ordered In0.5Ga0.5Te0.5S0.5 in R3m; PBE+D3(BJ); lattice constant a: 4.009 Å; lattice constant c: 23.99 Å; density: 5.136 g/cm³; mean distance to the nearest neighbour: 2.591 Å; mean distance from S to its 3 nearest neighbours: 2.477 Å; mean distance from Te to its 3 nearest neighbours: 2.788 Å
Fe3PtPdNi in Amm2, Ru substituting for Fe (next to 4 Fe, 2 Ni, 2 Pd and 4 Pt), 1 in 18; DFT (r2SCAN) (remark: doubtful: it includes the strain energy of another functional's geometry); substitution energy: 0.7 eV
ScSbSTe2 in R3m, 2D sheet, 3 layers; optB88-vdW (remark: doubtful); work function: 3.4 eV
ordered InGa0.5Al0.5Se0.5S2.5 in P1; DFT-PBE; hole mass (harmonic mean over directions): 0.683 m_e; energy of mixing from In2GaAlSe6 and In2GaAlS6 in the R3 structure: 6.636 meV/atom
HfTa2Si6 in C222, (001) surface, 19.9 Å film; DFT-PBEsol; density of states within about 0.2 eV of the Fermi level: 0.418 states/eV per atom
Be2YN2Br(11-20) surface in P-6m2, 9.4 Å film; DFT (r2SCAN) (remark: doubtful: the cells may differ in a second way, such as a distortion that only some of them made, so their differences needn't come from the stated change); computed smallest direct gap: 1.461 eV
ordered W0.5Mo0.5S0.5Te1.5 in P3m1; hybrid DFT (HSE06); computed widest gap near the Fermi level: 0.669 eV; computed gap between filled and empty levels: 0.669 eV
ZrWN2(11-20) surface in P-6m2, 5.5 Å film; DFT (r2SCAN); work function: 3.1 eV
HfZrNiP(010) surface in P21/m, 7.2 Å film; DFT-PBE; mean distance to the nearest neighbour: 2.451 Å; distance between the film's outermost nuclei: 5.626 Å; shortest distance between two atoms: 2.310 Å
CaCu2Pt3 in Cmmm; DFT-PBE (remark: doubtful: it includes the strain energy of another functional's geometry); energy of mixing from CaCu5 and CaPt5 in the P6/mmm structure: -86.72 meV/atom
HfWC(11-20) surface in P3m1, 6.2 Å film; DFT-PBEsol; surface energy: 3.3 J/m²
Cu4OS in P-43m; PBE+U; computed band gap: 1.3 eV
Co2ZrSi2 in I4/mmm; DFT-PBEsol; density of states within about 0.2 eV of the Fermi level: 0.510 states/eV per atom
YNbPd in I4mm; DFT-PBE (remark: doubtful: it includes the strain energy of another functional's geometry); formation energy: -0.2 eV per atom
rock-salt BaS(110) surface in Fm-3m, 11.2 Å film; hybrid DFT (HSE06); computed band gap: 2.5 eV [experimental value: bulk BaS (Fm-3m): band gap = 3.81 eV (an indirect gap, at an unstated temperature)]
FeB2(100) surface in Pnma, 7.2 Å film; LAK; work function: 5.1 eV
W2Mo(10-10) surface in P-3m1, 11.6 Å film; DFT-PBEsol; surface energy: 3.7 J/m²
Hf2ZrS3Se3 in Cm; PBE+D3(BJ); mean spacing of the layers: 5.923 Å
1T-SnSe2, 2D sheet, 4 layers; RPBE; electron affinity: 5.1 eV [experimental value: SnSe2 (P-3m1): electron affinity = 5.18 eV (n-type)]
ordered NiGe0.25Si0.75 in Pm; WC; density of states within about 0.4 eV of the Fermi level: 0.305 states/eV per atom
Pt2PdNiSi4 in Pm; DFT-PBEsol; bulk modulus: 188 GPa
RuFe2Ni in P4/mmm; SevenNet-l3i5 (machine-learned potential); volume: 12 Å³ per atom
fcc Pt; DFT (r2SCAN); volume: 15 Å³ per atom [experimental value: volume = 15.08 Å³/atom (diffraction)]
InTe in P63/mmc, 2D sheet, 2 layers; HSE06@PBE; electron affinity: 3.9 eV
Nb3V3As2 in R32; rev-vdW-DF2; density of states within about 0.4 eV of the Fermi level: 0.662 states/eV per atom
HfB2 in P-3m1, neutral N interstitial, 54-atom cell; DFT (r2SCAN); largest shift of a host atom: 0.455 Å
ordered SnS0.5Se0.5 in Pmc21, 2D sheet, 2 layers; PBE0@PBE (remark: doubtful); ionization potential: 5.1 eV
WTeMo2O12 in P4; DFT-PBEsol; density: 5.461 g/cm³; mean distance to the nearest neighbour: 1.852 Å; lattice constant a: 5.241 Å; lattice constant c: 7.698 Å; mean distance from W to its 5 nearest neighbours: 1.896 Å; mean distance from Te to its 5 nearest neighbours: 1.910 Å
ordered W0.5Mo0.5N in Pmm2, vanadium-on-tungsten substitution, 1 in 8; DFT-PBE; density of states within about 0.4 eV of the Fermi level: 0.545 states/eV per atom
VW2N3(010) surface in Amm2, 4.3 Å film; PET-OMat-S (machine-learned potential); surface energy: 2.3 J/m²
ordered Ga0.6Al0.4P0.2As0.8 in R3m; DFT (LDA) (remark: doubtful: it includes the strain energy of another functional's geometry); formation energy: -0.4 eV per atom
Ba2ZrSnO6 in P4/mmm; DFT-PBEsol; volume: 14 Å³ per atom